Simulation summary

With TPSSh, we obtain for trigonal RbGeSbI6 (#149) a computed direct band gap of 3.061 eV.

With HSE06 hybrid DFT, we obtain for CuAu-ordered CuInS2 (P-4m2) (+1% biaxial strain in the (001) plane) (remark: without LO-TO splitting) a highest Γ-point phonon frequency of 305 cm⁻¹. In experiments on unstrained CuInS2 (I-42d), the highest zone-centre phonon is 328 cm⁻¹ (infrared spectroscopy).